## CoP [Pnma, #62]
PET-OMat-S (machine-learned potential) results
volume per atom: 11.5 Å3/atom
observed: volume = 11.66 Å³/atom (diffraction)

## AgInTe2 [R3m]
HSE06 results
calculated energy band gap: 0.00 eV
observed: AgInTe2 (I-42d): band gap = 1.04 eV

## GeSi2O6 [C2, #5], biaxially strained by +1% in the (001) plane
mBJ results
remark: doubtful
direction-averaged hole mass mh (harmonic mean): 3.944 m0

## CaTa2O6 [P4_2/mnm, #136]
r²SCAN results
calculated minimum direct energy gap: 3.111 eV

## CdSc2SnO6 [P-6m2], at 3 GPa
r²SCAN results
volume per atom: 12.9 Å3/atom

## rock-salt NaBr [Fm-3m], +1% uniaxial strain along [001]
PBE results
density: 3.110 g/cm³
mean nearest-neighbour (NN) spacing: 3.005 Å
shortest Na–neighbor distance in the first coordination shell: 3.005 Å
largest Na–ligand distance in the first coordination shell: 3.041 Å
average strain perpendicular to the loading direction: -0.196 %
observed: unstrained NaBr (Fm-3m): density = 3.2 g/cm³ (single crystal, 293 K)

## Sc2InAlN4 [Pmmm, #47], biaxially strained by -0.75% in the (001) plane
PBE results
direction-averaged hole mass mh (harmonic mean): 0.322 m0
strain energy per atom: 1.804 meV/atom
mean in-plane stress (negative in compression): -3.320 GPa

## Pb3HfTi2O9 [Pmm2, #25]
r²SCAN results
density: 8.669 g/cm³
mean nearest-neighbour (NN) spacing: 2.030 Å
a-axis lattice constant: 3.988 Å
b-axis length: 11.84 Å
lattice constant c: 4.217 Å
mean Hf-site bond distance (CN = 6): 2.073 Å

## In2Te3, two-dimensional (2D) nanosheet
PBE results
workfunction: 5.38 eV

## MnP-type FeP
LDA results
maximum local spin moment: 0.628 μB
observed: ordered moment = 0.37 μB (MnP-type orthorhombic, helimagnetic, for Fe, neutron diffraction)

## Mg7S3Se2Te2 [Imm2, #44]
PBE results
direction-averaged hole mass mh (harmonic mean): 0.606 m0

## CdZnIn4O8 [F-43m, #216]
HSE06@PBE results
calculated minimum direct energy gap: 2.658 eV

## AlBN2 [P3m1, #156], -3% (0001) biaxial strain, out-of-plane dimension fixed
PET-OMAD-S (machine-learned potential) results
strain energy per atom: 30.44 meV/atom
mean in-plane stress (negative in compression): -21.21 GPa

## KLaSn2O6 [P4/mmm, #123], biaxially strained by +2.4% in the (001) plane
HSE06@PBE results
calculated energy band gap: 2.76 eV

## ordered Ga0.5Al0.5Sb [R3m, #160], -2.25% uniaxial strain parallel to [0001]
SevenNet-l3i5 (machine-learned potential) results
volume per atom: 29.6 Å3/atom

## Cd2SeTe [P3m1], +2.4% biaxial strain in the (0001) plane, other dimensions held
HSE06@PBE results
calculated minimum direct energy gap: 0.779 eV

## Na2F3 [R-3c, #167]
PBEsol results
density: 2.421 g/cm³
mean nearest-neighbour (NN) spacing: 2.254 Å
a-axis lattice constant: 5.957 Å
lattice constant c: 13.79 Å
mean Na-site bond distance (CN = 6): 2.287 Å

## PbSi2C3 [Imm2, #44], +0.8% uniaxial strain parallel to [010]
PET-MAD-S 1.6+D3(BJ) (machine-learned potential) results
remark: without LO-TO splitting
maximum zone-center phonon frequency (no LO-TO splitting): 848 cm-1

## La2Ti2O7 pyrochlore, biaxially strained by +1% in the (001) plane
PBE results
CBM effective mass: 0.94 m0

## Bi2RuAlO6 [Fm-3m, #225], pressure: 8 GPa
PBE results
remark: doubtful
net spin moment: 0.00 Bohr magnetons per atom

## CdI2, two-dimensional (2D) nanosheet, in-plane εxx = εyy = +1%
HSEsol results
calculated energy band gap: 3.48 eV

## NaBrF6 [R-3, #148]
PBEsol results
lowest zone-centre optic mode frequency (negative when imaginary): -67.18 cm-1

## Tl2Al2SSe3 [P3m1, #156]
PBE+D3(BJ) results
direction-averaged hole mass mh (harmonic mean): 0.219 m0

## In2GaP3 [P3m1], on the lattice of In2GaAs3
r²SCAN results
elastic stiffness c33: 105.6 GPa
elastic stiffness c44: 32.27 GPa
Poisson's ratio νH in the Hill approximation: 0.177
longitudinal sound velocity vl (polycrystalline): 4.701 km/s
polycrystalline shear wave velocity: 2.946 km/s
Debye temperature (elastic): 323.6 K